Simulation summary

trigonal Ga2AlN3 (space group P3m1), C substituting for N (site 2 of 6), 4.17% C by r2SCAN meta-GGA -> lattice constant a 3.160 Å, lattice constant c 15.47 Å, mean distance from the doped site to its 4 nearest neighbours 1.957 Å, change in volume per atom 0.550 %
filled skutterudite LaRu4As12 (space group Im-3) by r2SCAN meta-GGA -> lattice constant a 8.545 Å; vs experiment: a = 8.508 Å
Cu2SiS3 (space group Cmc21), Fe substituting for Si, 1 in 6 by r2SCAN meta-GGA -> lattice constant a 10.90 Å, lattice constant b 6.354 Å, lattice constant c 6.081 Å, mean distance from the doped site to its 4 nearest neighbours 2.258 Å, change in volume per atom 0.558 %
orthorhombic AgCu4AuSn2 (space group Amm2), Zn substituting for Ag, 1 in 4 by r2SCAN meta-GGA -> lattice constant a 4.379 Å, lattice constant b 5.913 Å, lattice constant c 9.671 Å, mean distance from the doped site to its 12 nearest neighbours 2.779 Å, change in volume per atom -0.396 %
hexagonal Y6RuSb2 (space group P-62m) by r2SCAN meta-GGA -> lattice constant a 8.223 Å, lattice constant c 4.203 Å
orthorhombic Gd3TaO7 (space group C222_1) by DFT (PBEsol) -> lattice constant a 7.539 Å, lattice constant b 10.56 Å, lattice constant c 7.485 Å
NiAs-type PtSn (space group P6_3/mmc), Ge substituting for Sn, 25% Ge by r2SCAN meta-GGA -> lattice constant a 4.069 Å, lattice constant c 5.460 Å, mean distance from the doped site to its 6 nearest neighbours 2.692 Å, change in volume per atom -3.572 %
orthorhombic cesium tribromide (space group Pnma), I substituting for Br (4-fold site), 1 in 24 by HSE06 hybrid DFT -> lattice constant a 10.41 Å, lattice constant b 6.824 Å, lattice constant c 9.663 Å, mean distance from the doped site to its 2 nearest neighbours 2.704 Å, change in volume per atom 0.567 %
tetragonal BaFeP (space group P4/nmm) by DFT (PBEsol) -> lattice constant a 3.802 Å, lattice constant c 9.837 Å
CsKZn2As2 (space group P-3m1) by HSE06 hybrid DFT -> lattice constant a 4.260 Å, lattice constant c 11.08 Å, density 4.317 g/cm³, mean distance to the nearest neighbour 2.872 Å, shortest distance between two atoms 2.460 Å
Sn2Pb2SeTe3 (space group Cm) by DFT (PBEsol) -> lattice constant a 7.694 Å, lattice constant b 4.440 Å, lattice constant c 14.73 Å, density 7.464 g/cm³, mean distance to the nearest neighbour 3.105 Å, mean distance from Pb to its 6 nearest neighbours 3.174 Å
cubic Nb2F5 (space group Im-3m) by r2SCAN meta-GGA -> lattice constant a 8.197 Å; vs experiment: a = 8.19 Å (X-ray diffraction)
trigonal AuAg2In (space group P-3m1) by r2SCAN meta-GGA -> lattice constant a 3.061 Å, lattice constant c 9.319 Å, density 11.59 g/cm³, mean distance to the nearest neighbour 2.896 Å, shortest distance between two atoms 2.868 Å
Ga8As7Sb (space group Pm), Zn substituting for Ga (site 3 of 8), 1 in 16 by r2SCAN meta-GGA -> lattice constant a 9.663 Å, lattice constant b 4.002 Å, lattice constant c 9.681 Å, mean distance from the doped site to its 4 nearest neighbours 2.442 Å, change in volume per atom -0.372 %
tetragonal Sr2Pt4PdGa3 (space group P-4m2), Cd substituting for Ga (8-fold site), 1 in 12 by r2SCAN meta-GGA -> lattice constant a 4.209 Å, lattice constant c 11.08 Å, mean distance from the doped site to its 8 nearest neighbours 2.861 Å, change in volume per atom 0.579 %
tetragonal iron indium selenide (space group I-4) by r2SCAN meta-GGA -> lattice constant a 5.830 Å, lattice constant c 11.43 Å
Pd3Ag7 (space group P-1), Zn substituting for Ag (site 3 of 4), 1 in 21 by r2SCAN meta-GGA -> lattice constant a 4.065 Å, lattice constant b 5.691 Å, lattice constant c 7.563 Å, mean distance from the doped site to its 12 nearest neighbours 2.812 Å, change in volume per atom -0.608 %
monoclinic NbRu6Al5 (space group C2/m), Sn substituting for Al (site 3 of 3), 1 in 10 by r2SCAN meta-GGA -> lattice constant a 7.435 Å, lattice constant b 12.85 Å, lattice constant c 4.296 Å, mean distance from the doped site to its 8 nearest neighbours 2.672 Å, change in volume per atom 1.860 %
InGaAlAs3 (space group C2) by r2SCAN meta-GGA -> lattice constant a 5.805 Å, lattice constant b 17.43 Å, lattice constant c 5.829 Å
Mg2Pb2S3Se (space group Pm), Cl substituting for S (site 3 of 3), 1 in 12 by r2SCAN meta-GGA -> lattice constant a 6.807 Å, lattice constant b 3.927 Å, lattice constant c 7.203 Å, mean distance from the doped site to its 3 nearest neighbours 2.597 Å, change in volume per atom 0.340 %
monoclinic Nb5Cu (space group P2/m) by r2SCAN meta-GGA -> lattice constant a 4.525 Å, lattice constant b 3.378 Å, lattice constant c 7.052 Å, density 8.588 g/cm³, mean distance to the nearest neighbour 2.761 Å, mean distance from Cu to its 8 nearest neighbours 2.803 Å
Mg3Cd3Se4Te2 (space group P3m1) by r2SCAN meta-GGA -> lattice constant a 4.382 Å, lattice constant c 21.47 Å
cubic HfFe5 (space group F-43m), Ni substituting for Fe (16-fold site), 1 in 20 by r2SCAN meta-GGA -> lattice constant a 6.830 Å, mean distance from the doped site to its 16 nearest neighbours 2.868 Å, change in volume per atom -0.387 %
L12 NbRu3, Zn substituting for Nb, 1 in 8 by r2SCAN meta-GGA -> lattice constant a 3.863 Å, mean distance from the doped site to its 12 nearest neighbours 2.683 Å, change in volume per atom -0.691 %
trigonal TaMoCN (space group P3m1) by r2SCAN meta-GGA -> lattice constant a 2.932 Å, lattice constant c 11.50 Å
tetragonal HfPt6Cu (space group P4/mmm) by r2SCAN meta-GGA -> lattice constant a 3.950 Å, lattice constant c 7.823 Å
tetragonal titanium monotelluride (space group I4_1md) by r2SCAN meta-GGA -> lattice constant a 3.652 Å, lattice constant c 12.73 Å
beta1-trinickel silicide, Cd substituting for Ni, 1 in 24 by r2SCAN meta-GGA -> lattice constant a 3.498 Å, mean distance from the doped site to its 12 nearest neighbours 2.562 Å, change in volume per atom 2.933 %
hexagonal Mg14InBi (space group P-6m2), Li substituting for Mg (next to 1 Bi, 1 In and 10 Mg), 1 in 42 by r2SCAN meta-GGA -> lattice constant a 6.412 Å, lattice constant c 10.26 Å, mean distance from the doped site to its 12 nearest neighbours 3.163 Å, change in volume per atom -0.430 %
monoclinic Ag2GeSeTe2 (space group Cm), Sb substituting for Te, 1 in 12 by r2SCAN meta-GGA -> lattice constant a 7.517 Å, lattice constant b 13.19 Å, lattice constant c 7.101 Å, mean distance from the doped site to its 4 nearest neighbours 2.678 Å, change in volume per atom -0.274 %
tetragonal FePt2Ga (space group I4/mmm) by r2SCAN meta-GGA -> lattice constant a 3.926 Å, lattice constant c 7.398 Å
monoclinic Mg2La3In (space group C2/m), Hg substituting for In, 1 in 4 by r2SCAN meta-GGA -> lattice constant a 5.580 Å, lattice constant b 16.82 Å, lattice constant c 3.988 Å, mean distance from the doped site to its 8 nearest neighbours 3.387 Å, change in volume per atom -0.526 %